[DFT (PBEsol)] WPt3 (space group I4/mmm): volume = 15 Å³/atom
[r2SCAN+rVV10] HfReS2Te2 (space group P3m1): volume = 24 Å³/atom
[BLYP] GaNbO4 (gallium orthoniobate) (space group I-4): volume = 25 Å³/atom [lab value: GaNbO4 (C2): volume = 12.59 Å³/atom (diffraction)]
[r2SCAN meta-GGA] Mg5ZnTe6 (space group P-31m): volume = 26 Å³/atom
[r2SCAN meta-GGA] La2CoRh2Ni (space group C2/m), -0.8% uniaxial strain along [010]: volume = 17 Å³/atom
[SevenNet-l3i5+D3(BJ) (machine-learned potential)] GeH (germanium monohydride) (space group R-3m): volume = 15 Å³/atom
[HSE06+D3] ClF (chlorine monofluoride) (space group P21/c), at 6 GPa: volume = 15 Å³/atom
[r2SCAN meta-GGA] Ga2Al2As3Sb (space group C2), -1% biaxial strain in the (001) plane: volume = 24 Å³/atom